Computed values

Formula & Symmetry & Method & Remark & Bulk over shear modulus & Longitudinal sound speed [km/s] & Transverse sound speed [km/s] & Mean sound speed [km/s] & Debye temperature [K] & Minimum lattice thermal conductivity [W/(m K)] & experiment \\
\hline
V2CoAl & I4/mmm & DFT-r2SCAN & metallic, and in good metals electrons carry most of the heat & 1.77 & 7.17 & 4.07 & 4.52 & 578 & 1.6 & - \\
tetragonal PdTiV$_2$ & P4$_2$/mmc & DFT-r2SCAN & metallic, and in good metals electrons carry most of the heat & 1.98 & 5.79 & 3.18 & 3.54 & 432 & 1.1 & - \\
monoclinic CoGa$_2$LaRh & P2$_1$/m & DFT-r2SCAN & metallic, and in good metals electrons carry most of the heat & 2.40 & 4.30 & 2.22 & 2.49 & 283 & 0.71 & - \\
paracostibite (CoSSb) & - & DFT-r2SCAN & - & 1.35 & 5.89 & 3.60 & 3.97 & 462 & 1.1 & Debye temperature 426 K (orthorhombic Pbca, single crystal, calorimetric, heat capacity); CoSSb (phase not stated): longitudinal speed of sound 5878 m/s (ultrasonic), transverse speed of sound 3542 m/s (ultrasonic) \\
monoclinic Al$_4$Ba$_6$O$_{15}$Sc$_2$ & P2/c & DFT-r2SCAN & - & 1.69 & 6.07 & 3.49 & 3.88 & 469 & 1.2 & - \\
orthorhombic B$_6$Nb$_4$Ti & Cmmm & DFT-r2SCAN & metallic, and in good metals electrons carry most of the heat & 1.23 & 9.06 & 5.66 & 6.23 & 843 & 2.3 & - \\
Sc3Mn2PdGe3 & Amm2 & DFT-r2SCAN & metallic, and in good metals electrons carry most of the heat & 1.57 & 5.61 & 3.29 & 3.65 & 420 & 1.0 & - \\
orthorhombic CuNSr & Pnma & DFT-r2SCAN & - & 2.01 & 4.89 & 2.67 & 2.98 & 340 & 0.84 & - \\
tetragonal Cr$_3$FeRh$_4$ & I4/mmm & DFT-r2SCAN & metallic, and in good metals electrons carry most of the heat & 1.76 & 5.91 & 3.36 & 3.73 & 468 & 1.2 & - \\
tetragonal Cr$_2$La$_2$O$_7$Sr & I4/mmm & r²SCAN+U & - & 1.78 & 6.82 & 3.87 & 4.30 & 548 & 1.5 & - \\
Al$_2$Be$_3$O$_{18}$Si$_6$ beryl & - & DFT-r2SCAN & - & 2.35 & 10.5 & 5.48 & 6.13 & 804 & 2.3 & longitudinal speed of sound 10.308 km/s (beryl, single crystal, 298 K, sample of density 2.698 g/cm3, Hill average from single-crystal elastic constants, ultrasonic pulse), transverse speed of sound 5.417 km/s (beryl, single crystal, 298 K, sample of density 2.698 g/cm3, Hill average from single-crystal elastic constants, ultrasonic pulse), mean speed of sound 6.043 km/s (measured elastic constants), Debye temperature 799 K (from elastic constants, measured elastic constants) \\
LiClO4 & Pnma & DFT-r2SCAN & - & 1.67 & 4.66 & 2.69 & 2.98 & 390 & 1.1 & - \\